Simulation summary

When Cs2CdGe3Se8 (P212121, no. 19) is calculated with r2SCAN0, the theoretical band-gap energy is 3.53 eV. Measurements on it find a band gap of 2.49 eV (orthorhombic).
When B6O (R-3m) is calculated with optB88-vdW, the bulk modulus B is 227 GPa. Experiment gives it a bulk modulus of 181 GPa.
When HfRh3 (Pm-3m) is calculated with GGA-PBEsol, the cell volume per atom is 14.8 Å^3/atom. Experiment gives it a volume of 14.96 Å³/atom (diffraction).
When YAG (yttrium aluminum garnet) (Ia-3d, no. 230) is calculated with revTPSS, the bulk modulus B is 179 GPa. When it is measured, the bulk modulus is 180 GPa.
When rhodium sesquioxide (R-3c, no. 167) (using the r²SCAN-relaxed structure) is calculated with DD-r2SCANH with spin-orbit coupling, the theoretical band-gap energy is 1.68 eV. In experiments on it, the band gap is 1.4 eV (I).
We ran vdW-DF2 on zinc-blende cadmium telluride and found that its bulk modulus B is 29 GPa. In the lab, CdTe (F-43m) shows a bulk modulus of 42 GPa (zincblende).
We ran r2SCAN0 on eulytite (bismuth orthosilicate) and found that its theoretical lowest direct bandgap is 6.58 eV. When Bi4Si3O12 (I-43d) is measured, the optical gap is 4.35 eV (single crystal, transmission cut-off wavelength).
We ran vdW-DF3-opt2 on Pb2MnO4 (P-421c, no. 114) and found that its Mn spin moment is 2.32 μB.
We ran r²SCAN on monoclinic bismuth iron molybdate and found that its formation energy is -1.78 eV/atom.
We ran revTPSS on IrGe (Pnma) and found that its formation energy is -0.33 eV/atom. In the lab, it shows a formation enthalpy of -66.2 kJ/mol (by direct synthesis calorimetry).
When 1T-NiTe2 (P-3m1) is calculated with RPBE, the formation energy is -0.17 eV/atom. Measurements on it find a formation enthalpy of -21 kcal/mol (298 K).
We ran BLYP on Ba3Zr2S7 (P42/mnm, no. 136) and found that its cell volume per atom is 28.4 Å^3/atom. Experimentally, Ba3Zr2S7 (P42/mnm) has a volume of 26.32 Å³/atom (153 K, diffraction).